We ran rSCAN on hcp Co(0001) (t<sub>film</sub> = 17.8 Å) and found that its calculated energy band gap is 0.00 eV. As measured, bulk Co (P63/mmc) has a band gap of 0 eV (a metal, no gap). We ran LDA on ordered Hf<sub>0.5</sub>Ti<sub>0.5</sub>S<sub>3</sub> (Pm) and found that its calculated energy band gap is 0.41 eV. We ran r²SCAN on cubic Ag<sub>2</sub>O(111) (t<sub>film</sub> = 5.4 Å) and found that its calculated energy band gap is 0.84 eV. In the lab, bulk Ag2O (Pn-3m) shows a band gap of 1.4 eV. We ran LDA on CoCuSi<sub>2</sub> (Pmc2<sub>1</sub>) and found that its calculated energy band gap is 0.00 eV. We ran HSE06 on InGa3O6 (R3) and found that its calculated energy band gap is 3.88 eV. In the lab, In0.5Ga1.5O3 (alloy, monoclinic beta-Ga2O3 type (dominant), C2/m) shows a band gap of 4.55 eV (film). We ran HSE06 on orthorhombic Br<sub>3</sub>CsPb(010) (t<sub>film</sub> = 6.8 Å) and found that its calculated energy band gap is 4.42 eV. When a freestanding sheet of BiSbSeTe<sub>2</sub> (R3m) (thickness of 3 layers) is calculated with HSE06, the calculated energy band gap is 0.28 eV. We ran PBE0@PBE on BrSbSr(100) (Fdd2) (t<sub>film</sub> = 6.2 Å) (remark: doubtful: the cells may differ in a second way, such as a distortion that only some of them made, so their differences needn't come from the stated change) and found that its calculated energy band gap is 1.23 eV.